AsSeBr [P21/m]
functional: MACE-MPA-0+D3(BJ) (machine-learned potential)
volume per atom: 27.4 Å3/atom

L12-ordered CuAu$_3$
functional: SCAN
volume per atom: 15.7 Å3/atom
observed: volume 15.76 Å³/atom (diffraction)